How well do first-principles methods describe K2SnAs2S6 (P-3)?

### Volume
| source | value | notes |
|---|---|---|
| rev-vdW-DF2 | 25.58 Å³/atom | calculated |
| MACE-MPA-0 (machine-learned potential) | 26.1 Å³/atom | calculated |
| PET-OMat-S (machine-learned potential) | 26.77 Å³/atom | calculated |
| DFT (LDA) | 24.16 Å³/atom | calculated |
| DFT (r2SCAN) | 25.87 Å³/atom | calculated |
| DFT (PBE) | 26.83 Å³/atom | calculated |
| DFT (PBEsol) | 25.21 Å³/atom | calculated |
| r2SCAN+rVV10 | 25.22 Å³/atom | calculated |
| expt. | 25.59 Å³/atom | 293 K, diffraction |

### Band gap
| source | value | notes |
|---|---|---|
| rev-vdW-DF2 | 1.08 eV | calculated |
| hybrid DFT (HSE06) | 1.93 eV | calculated |
| DFT (PBE) | 1.00 eV | calculated |
| HSE03 | 1.89 eV | calculated |
| GW (G0W0 from PBE) | 2.18 eV | calculated |
| DFT (LDA) | 1.10 eV | calculated |
| GW (G0W0 from r2SCAN) | 2.24 eV | calculated |
| DD-r2SCANH with spin-orbit coupling | 2.39 eV | calculated |
| HSE06 with spin-orbit coupling | 1.94 eV | calculated |
| HSE06@PBE | 2.01 eV | calculated |
| RPBE | 1.42 eV | calculated |
| DFT (r2SCAN) | 1.34 eV | calculated |
| DFT (PBEsol) | 1.22 eV | calculated |
| an optimally tuned hybrid with spin-orbit coupling | 2.32 eV | calculated |
| expt. | 1.89 eV | powder, diffuse reflectance |

### Lattice constant c
| source | value | notes |
|---|---|---|
| DFT (LDA) | 7.05 Å | calculated |
| DFT (PBEsol) | 7.226 Å | calculated |
| DFT (PBE) | 7.406 Å | calculated |
| expt. | 7.204 Å | 293 K, diffraction |

### Lattice constant a
| source | value | notes |
|---|---|---|
| DFT (PBE) | 6.783 Å | calculated |
| DFT (PBEsol) | 6.667 Å | calculated |
| DFT (LDA) | 6.598 Å | calculated |
| expt. | 6.717 Å | single crystal, single-crystal X-ray diffraction |